DFT results

Q: What does r2SCAN+D3(BJ) give for WMoS4 (space group Cm)?
A: The calculated largest energy gap near the Fermi level is 0.915 eV and the calculated gap between the highest occupied and lowest unoccupied levels is 0.915 eV.
In the lab, WMoS4 (alloy, P63/mmc) shows a band gap of 1.4 eV (photoluminescence at ambient conditions).

Task: estimate the r2SCAN0 result for Fe at the Rh position (Fe_Rh) in Rb2K2RhO4 (space group C2/m) (site fraction 1/4).
Answer: calculated largest energy gap near the Fermi level 3.607 eV, calculated gap between the highest occupied and lowest unoccupied levels 3.607 eV, total magnetic moment per cell 13 Bohr magnetons and maximum site-projected spin moment 3.237 Bohr magnetons

Q: What does TPSS give for Ca2SbAt (space group R-3m)?
A: The calculated largest energy gap near the Fermi level is 1.299 eV and the calculated gap between the highest occupied and lowest unoccupied levels is 1.299 eV.

Q: What does TASK give for Sn at the Ga position (Sn_Ga) (site 3 of 4) in In2Ga2P3As (space group P1) (site fraction 1/8) (remark: doubtful)?
A: The calculated largest energy gap near the Fermi level is 0.650 eV.

Task: estimate the DD-RSH-CAM result for chalcopyrite CuGaTe2 (space group I-42d).
Answer: calculated largest energy gap near the Fermi level 1.459 eV and calculated gap between the highest occupied and lowest unoccupied levels 1.459 eV
As measured, CuGaTe2 (I-42d) has a band gap of 1.23 eV (chalcopyrite).

Task: estimate the r2SCAN+SOC result for Cs at the Fr position (Cs_Fr) in FrLiMgTe2 (space group I-4m2) (site fraction 1/5).
Answer: calculated largest energy gap near the Fermi level 2.701 eV and calculated gap between the highest occupied and lowest unoccupied levels 2.701 eV

Q: What does hybrid DFT (HSE06) give for Tl substituting for In (4-fold site) in Ba2In2O5 (space group Ima2) (12.5% Tl)?
A: The calculated largest energy gap near the Fermi level is 2.058 eV and the calculated gap between the highest occupied and lowest unoccupied levels is 2.058 eV.
Measurements on Ba2In2O5 (Ima2) find an optical gap of 2.94 eV (at an unstated temperature, by diffuse reflectance spectroscopy, on a polycrystal).

Q: What does DD-r2SCANH give for Fe at the In position (Fe_In) in thortveitite-type In2Ge2O7 (space group C2/m) (site fraction 1/8)?
A: The calculated largest energy gap near the Fermi level is 5.331 eV, the calculated gap between the highest occupied and lowest unoccupied levels is 5.331 eV, the total magnetic moment per cell is 5 Bohr magnetons and the maximum site-projected spin moment is 4.339 Bohr magnetons.
In the lab, undoped In2Ge2O7 (C2/m) shows a band gap of 4.43 eV.

Task: estimate the HSE12 result for a neutral Al-on-In antisite defect (Al_In) in In4GaAl3Sb8 (space group Fmm2) (periodic cell with 32 atoms).
Answer: calculated largest energy gap near the Fermi level 1.201 eV and calculated gap between the highest occupied and lowest unoccupied levels 1.201 eV

Task: estimate the hybrid DFT (HSE06) result for Sr at the K position (Sr_K) (site 2 of 2) in CsK2InCl6 (space group R3) (site fraction 1/6).
Answer: calculated largest energy gap near the Fermi level 2.741 eV, calculated gap between the highest occupied and lowest unoccupied levels 1.345 eV, total magnetic moment per cell 1 Bohr magnetons and maximum site-projected spin moment 0.362 Bohr magnetons

Task: estimate the hybrid DFT (HSE06) result for S at the O position (S_O) (site 1 of 2) in trirutile-type MgBi2O6 (site fraction 1/24).
Answer: calculated largest energy gap near the Fermi level 0.489 eV and calculated gap between the highest occupied and lowest unoccupied levels 0.489 eV
Measurements on MgBi2O6 (P42/mnm) find an optical gap of 1.8 eV (at an unstated temperature, on a degenerate n-type polycrystal).

Q: What does hybrid DFT (HSE06) give for SrUSe2O8 (space group P-1)?
A: The calculated largest energy gap near the Fermi level is 3.849 eV and the calculated gap between the highest occupied and lowest unoccupied levels is 3.849 eV.

Q: What does DFT (PBEsol) give for Au substituting for Zn in ZnPbF6 (space group R-3) (1 in 4) (remark: doubtful: the result may have an error that comes from the set-up or the analysis)?
A: The calculated largest energy gap near the Fermi level is 1.092 eV.

Task: estimate the r2SCAN0 result for CaBe2N2 (space group I4/mcm).
Answer: calculated largest energy gap near the Fermi level 4.728 eV and calculated gap between the highest occupied and lowest unoccupied levels 4.728 eV

Q: What does HSE06+D3 give for AgC6F5 (space group Cmcm)?
A: The calculated largest energy gap near the Fermi level is 4.132 eV and the calculated gap between the highest occupied and lowest unoccupied levels is 4.132 eV.

Q: What does DFT (LDA) give for LaAuO3 (space group P21/m)?
A: The calculated largest energy gap near the Fermi level is 1.643 eV and the calculated gap between the highest occupied and lowest unoccupied levels is 1.643 eV.

Q: What does hybrid DFT (HSE06) give for Rb at the Sr position (Rb_Sr) (6-fold site) in Sr3V2O8 (space group R-3m) (site fraction 1/12)?
A: The calculated largest energy gap near the Fermi level is 3.430 eV, the total magnetic moment per cell is 1 Bohr magnetons and the maximum site-projected spin moment is 0.089 Bohr magnetons.
When undoped Sr3V2O8 (rhombohedral, R-3m) is measured, the optical gap is 3.85 eV (fundamental absorption boundary, optical absorption).

Q: What does vdW-DF-cx give for In2Al4PSb5 (space group P1)?
A: The calculated largest energy gap near the Fermi level is 0.327 eV and the calculated gap between the highest occupied and lowest unoccupied levels is 0.327 eV.

Task: estimate the DFT (PBEsol) result for a neutral Te monovacancy (V_Te) in Rb2PbTe2 (space group Ibam) (periodic cell with 30 atoms).
Answer: calculated largest energy gap near the Fermi level 0.765 eV and calculated gap between the highest occupied and lowest unoccupied levels 0.765 eV

Q: What does DD-r2SCANH give for Ta at the Mg position (Ta_Mg) (site 2 of 2) in beta-MgMoO4 (site fraction 1/4) (remark: doubtful)?
A: The calculated largest energy gap near the Fermi level is 3.126 eV.
When undoped MgMoO4 (C2/m) is measured, the band gap is 4.97 eV (single crystal, optical absorption edge).

Task: estimate the r2SCAN+rVV10 result for In6AlSb7 (space group Cm).
Answer: calculated largest energy gap near the Fermi level 0.308 eV and calculated gap between the highest occupied and lowest unoccupied levels 0.308 eV

Task: estimate the hybrid DFT (HSE06) result for TlBC4N4 (space group C2/c).
Answer: calculated largest energy gap near the Fermi level 6.603 eV and calculated gap between the highest occupied and lowest unoccupied levels 6.603 eV

Task: estimate the DFT (r2SCAN) result for Te at the P position (Te_P) (site 3 of 4) in In2PAs (space group P3m1) (site fraction 1/12).
Answer: calculated largest energy gap near the Fermi level 0.296 eV and calculated gap between the highest occupied and lowest unoccupied levels 0.000 eV

Task: estimate the DFT (PBEsol) result for S at the N position (S_N) (next to 2 Al and 2 Ga) in YGa2AlN4 (space group Pmm2) (x_S = 6.25%).
Answer: calculated largest energy gap near the Fermi level 1.558 eV and calculated gap between the highest occupied and lowest unoccupied levels 0.000 eV

Task: estimate the hybrid DFT (HSE06) result for As at the P position (As_P) in K3CaHP2O8 (space group C2/m) (site fraction 1/8).
Answer: calculated largest energy gap near the Fermi level 6.630 eV and calculated gap between the highest occupied and lowest unoccupied levels 6.630 eV

Q: What does DFT (LDA) give for Pb6SSe4Te (space group P1)?
A: The calculated largest energy gap near the Fermi level is 0.367 eV and the calculated gap between the highest occupied and lowest unoccupied levels is 0.367 eV.

Q: What does M11 give for a neutral Li interstitial in Sr2YAsO6 (space group R-3) (30-atom cell) (remark: doubtful: the run may have ended in a false, metastable or unconverged electronic or spin state)?
A: The calculated largest energy gap near the Fermi level is 4.893 eV, the calculated gap between the highest occupied and lowest unoccupied levels is 0.000 eV, the total magnetic moment per cell is 0.500 Bohr magnetons and the maximum site-projected spin moment is 0.132 Bohr magnetons.

Q: What does DFT (PBEsol) give for P at the Se position (P_Se) in MgCd2SeTe2 (space group C2) (site fraction 1/4)?
A: The calculated largest energy gap near the Fermi level is 0.490 eV and the calculated gap between the highest occupied and lowest unoccupied levels is 0.000 eV.

Task: estimate the TM result for AcZn2PN4 (space group I-42m).
Answer: calculated largest energy gap near the Fermi level 1.444 eV and calculated gap between the highest occupied and lowest unoccupied levels 1.444 eV

Task: estimate the optPBE-vdW result for H substituting for O (next to 2 Zr) in Pb2ZrTiO6 (space group Cm) (1 in 18).
Answer: calculated largest energy gap near the Fermi level 2.743 eV and calculated gap between the highest occupied and lowest unoccupied levels 0.000 eV

Q: What does B1WC give for RbLi2BiCl6 (space group R-3)?
A: The calculated largest energy gap near the Fermi level is 4.855 eV and the calculated gap between the highest occupied and lowest unoccupied levels is 4.855 eV.

Q: What does DFT (r2SCAN) give for RbSnCl2I (space group P-1)?
A: The calculated largest energy gap near the Fermi level is 2.410 eV and the calculated gap between the highest occupied and lowest unoccupied levels is 2.410 eV.